Simulation summary

We ran PBEsol on CuAu-ordered GaInP$_2$ and found that its effective mass of electrons is 0.08 m_e. In the lab, GaInP2 (alloy, F-43m) shows an electron mass of 0.092 m_e (film, optically detected cyclotron resonance). When SnIn$_5$AgCu [#99] (1/1 superlattice) is calculated with BLYP, the cell volume per atom is 27 Å³/atom. We ran BLYP on MgCdO$_2$ [#115] and found that its orientationally averaged effective hole mass (harmonic average) is 0.710 m_e. When a two-dimensional structure of WSeTe is calculated with vdW-DF-C09 (remark: doubtful: it includes the strain energy of another functional's geometry), the E$_{form}$ is -0.1 eV per atom. We ran LDA on SnPdNiAg [#156] and found that its cell volume per atom is 17 Å³/atom. We ran PBE on GaAlSb$_2$ [#156] and found that its cell volume per atom is 30 Å³/atom. When a two-dimensional structure of molybdenum(IV) selenide (bilayer, 180° twist, Se on top of Se) is calculated with LDA, the bilayer binding energy is 0.117 J m⁻². We ran r2SCAN on Cs2AgAuO2 [C2/m] (1 + 1 superlattice) and found that its cell volume per atom is 30 Å³/atom. When AuLuGe [#186] is calculated with rev-vdW-DF2, the E$_{form}$ is -0.8 eV per atom. We ran PET-MAD-S 1.6+D3(BJ) (machine-learned potential) on CdZnMg$_2$Te$_4$ [#115] (2/2 superlattice) and found that its cell volume per atom is 32 Å³/atom. When a sheet of CuAl2S4 (two layers, parallel, S over a deeper S) is calculated with PBEsol+D3(BJ) (remark: doubtful), the work function Φ is 6.6 eV. When a two-dimensional structure of zirconium disulphide (bilayer, parallel stacking, S over Zr) is calculated with PBE+rVV10L, the ionization potential (IP) is 6.4 eV. We ran PET-OMAD-S (machine-learned potential) on NbZrCN [#99] (2/2 superlattice) and found that its cell volume per atom is 11 Å³/atom. When GeSnO$_4$ [#11] is calculated with PBEsol, the effective mass of electrons is 0.23 m_e. We ran AM05 on In$_2$CuAgSe$_4$ [#82] and found that its E$_{form}$ is -0.4 eV per atom. We ran PBE+D3(BJ) on a two-dimensional structure of hafnium(IV) telluride (parallel bilayer, Te-on-Te stacking) and found that its near-Fermi-level density of states (DOS, window half-width ≈ 0.2 eV) is 0.270 states/eV per atom and its bilayer binding energy is 0.300 J m⁻². We ran LAK on FeCoPdNi [Pmmm] and found that its near-Fermi-level density of states (DOS, window half-width ≈ 0.4 eV) is 0.448 states/eV per atom, its spin polarisation near the Fermi level is -46.82 % and its maximum atom-resolved spin moment is 3.188 Bohr magnetons. We ran PBE+D3 on a two-dimensional structure of gallium monosulfide (parallel bilayer, S-on-S stacking) and found that its electron affinity is 3.6 eV. We ran PBE on PdCoFe [#156] (remark: doubtful: it includes the strain energy of another functional's geometry) and found that its E$_{form}$ is 0.1 eV per atom. We ran PBE on B1 aluminium arsenide and found that its cell volume per atom is 19 Å³/atom. Measurements on AlAs (F-43m) find a volume of 22.67 Å³/atom (diffraction). When In$_3$AsSb$_2$ [#156] is calculated with WC, the E$_{form}$ is -0.1 eV per atom. When SnGeSTe [#26] is calculated with rev-vdW-DF2, the E$_{form}$ is -0.3 eV per atom. We ran PET-OMat-S (machine-learned potential) on Zn$_2$STe [#115] and found that its E$_{form}$ is -0.6 eV per atom. When AlGaIn2As4 [P-4m2] is calculated with HSE06, the calculated bandgap is 1.1 eV.